Calculated properties

hexagonal NbTaGe (P-62m, hexagonal)
functional: DFT (PBEsol)
density: 11.52 g/cm³
mean distance to the nearest neighbour: 2.641 Å
lattice constant a: 7.143 Å
lattice constant c: 3.390 Å
mean distance from the Nb site to its 4 nearest neighbours: 2.600 Å

orthorhombic ZnPb3Se2Te2 (Pmm2, orthorhombic)
functional: r2SCAN meta-GGA
remark: doubtful: two programs disagree under PBEsol
density: 7.327 g/cm³

tetragonal PtNi3Y4 (P4/mmm, tetragonal)
functional: DFT (PBEsol)
density: 7.906 g/cm³
mean distance to the nearest neighbour: 2.909 Å
lattice constant a: 4.753 Å
lattice constant c: 6.758 Å
mean distance from the Ni site to its 8 nearest neighbours: 2.911 Å

rhombohedral Tl3Pd4 (R-3, rhombohedral)
functional: r2SCAN meta-GGA
density: 13.09 g/cm³
mean distance to the nearest neighbour: 2.762 Å
lattice constant a: 12.70 Å
lattice constant c: 5.660 Å
mean distance from the Tl site to its 14 nearest neighbours: 3.184 Å

cubic LiRu2Nb (Fm-3m, cubic)
functional: DFT (PBEsol)
density: 9.117 g/cm³
mean distance to the nearest neighbour: 2.614 Å
lattice constant a: 6.037 Å
mean distance from the Li site to its 8 nearest neighbours: 2.614 Å

rhombohedral PbLa2BaO6 (R-3, rhombohedral)
functional: HSE06 hybrid DFT
density: 6.702 g/cm³
mean distance to the nearest neighbour: 2.269 Å
lattice constant a: 6.339 Å
lattice constant c: 15.34 Å
mean distance from the Ba site to its 6 nearest neighbours: 2.654 Å

La4SeS4 (C2/m)
functional: r2SCAN meta-GGA
density: 4.758 g/cm³
mean distance to the nearest neighbour: 2.895 Å
lattice constant a: 14.07 Å
lattice constant b: 4.211 Å
lattice constant c: 10.57 Å
β of the conventional cell: 121.8 °

LuNi6Se8 (Fm-3m)
functional: DFT (PBEsol)
density: 5.529 g/cm³
mean distance to the nearest neighbour: 2.350 Å
lattice constant a: 11.17 Å
mean distance from the Ni site to its 4 nearest neighbours: 2.317 Å

cubic double perovskite strontium chromium rhenium oxide
functional: r2SCAN meta-GGA
remark: doubtful
density: 7.035 g/cm³
mean distance to the nearest neighbour: 2.121 Å
lattice constant a: 7.835 Å
mean distance from the Cr site to its 6 nearest neighbours: 1.958 Å
measured: a = 7.815 Å (powder, X-ray diffraction)

tetragonal Y2HoO4I (P4/mmm, tetragonal)
functional: DFT (PBEsol)
density: 6.351 g/cm³
mean distance to the nearest neighbour: 2.360 Å
lattice constant a: 3.910 Å
lattice constant c: 9.126 Å
mean distance from the Y site to its 4 nearest neighbours: 2.150 Å

tetragonal TlAg2O4 (I41/a, tetragonal)
functional: r2SCAN meta-GGA
density: 9.035 g/cm³
mean distance to the nearest neighbour: 2.093 Å
lattice constant a: 5.878 Å
lattice constant c: 10.30 Å
mean distance from the Tl site to its 8 nearest neighbours: 2.433 Å

orthorhombic Co5Mo (Cmmm, orthorhombic)
functional: r2SCAN meta-GGA
density: 9.525 g/cm³
mean distance to the nearest neighbour: 2.466 Å
lattice constant a: 3.521 Å
lattice constant b: 10.94 Å
lattice constant c: 3.536 Å
mean distance from the Mo site to its 12 nearest neighbours: 2.551 Å

orthorhombic Ru2MgCa2 (Immm, orthorhombic)
functional: DFT (PBEsol)
density: 4.775 g/cm³
mean distance to the nearest neighbour: 2.706 Å
lattice constant a: 4.664 Å
lattice constant b: 4.945 Å
lattice constant c: 9.245 Å
mean distance from the Ru site to its 3 nearest neighbours: 2.535 Å

orthorhombic AlGa6N3As4 (Imm2, orthorhombic)
functional: r2SCAN meta-GGA
density: 5.421 g/cm³
mean distance to the nearest neighbour: 2.202 Å
lattice constant a: 3.685 Å
lattice constant b: 3.688 Å
lattice constant c: 35.48 Å
mean distance from the N site to its 4 nearest neighbours: 2.073 Å

monoclinic PtPdNb10 (C2/m, monoclinic)
functional: r2SCAN meta-GGA
density: 9.778 g/cm³
mean distance to the nearest neighbour: 2.791 Å
lattice constant a: 9.256 Å
lattice constant b: 6.677 Å
lattice constant c: 7.146 Å
β of the conventional cell: 108.9 °

orthorhombic Co4HfSc3 (Pmmm, orthorhombic), ferromagnetic (100) planes stacked antiferromagnetically
functional: DFT (PBEsol)
density: 7.778 g/cm³
mean distance to the nearest neighbour: 2.643 Å